WC2 [P6_422, #181] | PBE | DOS within ~0.2 eV of EF 0.323 states/eV per atom
CuC2N2S2 [P-1], +2% biaxial strain in the (010) plane | r²SCAN+D4 | DOS within ~0.2 eV of EF 0.227 states/eV per atom
ReMoTe4 [P-6m2, #187] | PW91 | DOS within ~0.2 eV of EF 0.619 states/eV per atom | spin polarization around the Fermi energy 13.88 % | largest local spin magnetic moment μ_spin 0.282 μB
MnLiO2 [R3m, #160] | PBE (remark: not the ground state) | DOS within ~0.2 eV of EF 0.666 states/eV per atom | Fermi velocity averaged over the Fermi surface 1.403 10⁵ m/s | spin polarization around the Fermi energy 89.19 % | largest local spin magnetic moment μ_spin 3.341 μB; vs measured: MnLiO2 (Pmmn): ordered moment 3.69 μB (for Mn, 11 K, neutron powder diffraction)
corundum V2O3, -1% biaxial strain in the (10-10) plane | PBEsol (remark: doubtful) | DOS within ~0.2 eV of EF 0.321 states/eV per atom | spin polarization around the Fermi energy 26.44 %
Al3Cu3Co2 [P-6m2, #187] | PBEsol | DOS within ~0.2 eV of EF 0.667 states/eV per atom | largest local spin magnetic moment μ_spin 0.000 μB
NiPdPtFe [Pmmm, #47], -2.4% biaxial strain in the (001) plane | LDA (VWN) | DOS within ~0.2 eV of EF 0.920 states/eV per atom | Fermi velocity averaged over the Fermi surface 2.861 10⁵ m/s | spin polarization around the Fermi energy -58.30 % | largest local spin magnetic moment μ_spin 3.098 μB
BiHg2Cl [R3m, #160] | revPBE+D3(BJ) | DOS within ~0.2 eV of EF 0.251 states/eV per atom | Fermi velocity averaged over the Fermi surface 4.139 10⁵ m/s
nickeline (NiAs), +2% biaxial strain in the (10-10) plane, other dimensions held | PBEsol | DOS within ~0.2 eV of EF 0.594 states/eV per atom | Fermi velocity averaged over the Fermi surface 5.313 10⁵ m/s | energy relative to the unstrained structure 10.56 meV atom⁻¹ | mean in-plane stress (negative in compression) 5.897 GPa
GaNaSSe, isolated sheet | PW91 | DOS within ~0.2 eV of EF 1.383 states/eV per atom
PtTaSi [F-43m, #216] | WC | DOS within ~0.2 eV of EF 1.162 states/eV per atom | Fermi velocity averaged over the Fermi surface 2.689 10⁵ m/s
A15 V3Ge, on the lattice of V3Si | PBE | DOS within ~0.2 eV of EF 1.483 states/eV per atom | largest local spin magnetic moment μ_spin 0.000 μB
Ga8ScCa [C2/m, #12], on the lattice of BaScGa8 | PBEsol (remark: doubtful) | DOS within ~0.2 eV of EF 0.439 states/eV per atom
Pd2Ge [P63/mmc] | PBEsol | DOS within ~0.2 eV of EF 0.514 states/eV per atom
BaAl4 [I4/mmm] | rev-vdW-DF2+U | DOS within ~0.2 eV of EF 0.265 states/eV per atom
Ag7Pd [Pmm2, #25] | PBEsol | DOS within ~0.2 eV of EF 0.292 states/eV per atom